DFT results

Q: What does r2SCAN+U give for PbFeO2 (Imma)?
A: The formation energy from the elements is -1.34 eV atom⁻¹.

Q: What does DFT-r2SCAN give for ThRu4Sb12 (Im-3)?
A: The formation energy from the elements is -0.38 eV atom⁻¹.

Task: estimate the DFT-r2SCAN result for CuFeSe2 (Fmm2).
Answer: formation energy from the elements -0.33 eV atom⁻¹

Q: What does r2SCAN+U give for Rb2MnF6 (Fm-3m)?
A: The formation energy from the elements is -2.94 eV atom⁻¹.

Q: What does DFT-r2SCAN give for LiBaSb (P-6m2)?
A: The formation energy from the elements is -1.10 eV atom⁻¹.

Q: What does DFT-r2SCAN give for Gd2Yb5O8 (Cmmm)?
A: The formation energy from the elements is -3.26 eV atom⁻¹.

Q: What does DFT-r2SCAN give for Mn3C (I-42m)?
A: The formation energy from the elements is 0.12 eV atom⁻¹.
Measurements on Mn3C (Pnma) find a formation enthalpy of -3.6 kcal/mol (298 K).

Task: estimate the DFT-PBE result for ZrIrSb (F-43m).
Answer: formation energy from the elements -0.95 eV atom⁻¹

Task: estimate the DFT-r2SCAN result for KLu(SeO4)2 (R-3).
Answer: formation energy from the elements -1.67 eV atom⁻¹

Q: What does r2SCAN+U give for Na2NiIrO4 (P2/m)?
A: The formation energy from the elements is -1.41 eV atom⁻¹.

Task: estimate the DFT-r2SCAN result for RhAl (P2_13).
Answer: formation energy from the elements -0.98 eV atom⁻¹
Measurements on RhAl (Pm-3m) find a formation enthalpy of -212.7 kJ/mol (powder, direct synthesis calorimetry).

Task: estimate the DFT-r2SCAN result for Ba3Tl2P4 (C2/c).
Answer: formation energy from the elements -0.80 eV atom⁻¹

Q: What does r2SCAN+U give for MgCoFeO4 (Imma)?
A: The formation energy from the elements is -1.87 eV atom⁻¹.

Task: estimate the DFT-r2SCAN result for Lu3Ni3Pb4 (I-43d).
Answer: formation energy from the elements -0.31 eV atom⁻¹

Task: estimate the DFT-r2SCAN result for Rb2HgMnCl6 (Fm-3m).
Answer: formation energy from the elements -1.65 eV atom⁻¹

Task: estimate the DFT-PBEsol result for B-type Nd2O3 (C2/m).
Answer: formation energy from the elements -3.36 eV atom⁻¹
Experimentally, Nd2O3 (hexagonal, P-3m1) has a formation enthalpy of -3.748 eV/atom (298 K).

Task: estimate the DFT-PBEsol result for ScBeCF (R-3m).
Answer: formation energy from the elements -1.67 eV atom⁻¹

Q: What does DFT-PBE give for VMn2 (I4/mmm)?
A: The formation energy from the elements is -0.07 eV atom⁻¹.

Task: estimate the DFT-r2SCAN result for MgAgAs (F-43m).
Answer: formation energy from the elements -0.26 eV atom⁻¹

Q: What does r2SCAN+rVV10 give for Ta2Si3Te (Cmcm)?
A: The formation energy from the elements is -0.36 eV atom⁻¹.

Task: estimate the r2SCAN+U result for Sr2Co2O5 (Pmc2_1).
Answer: formation energy from the elements -2.11 eV atom⁻¹

Task: estimate the r2SCAN+U result for MnNp2O6 (Immm).
Answer: formation energy from the elements -3.06 eV atom⁻¹

Q: What does r2SCAN+U give for Co2O3 (P-1)?
A: The formation energy from the elements is -1.08 eV atom⁻¹.

Task: estimate the r2SCAN+rVV10 result for Th2(CN2)N2 (P-3m1).
Answer: formation energy from the elements -1.50 eV atom⁻¹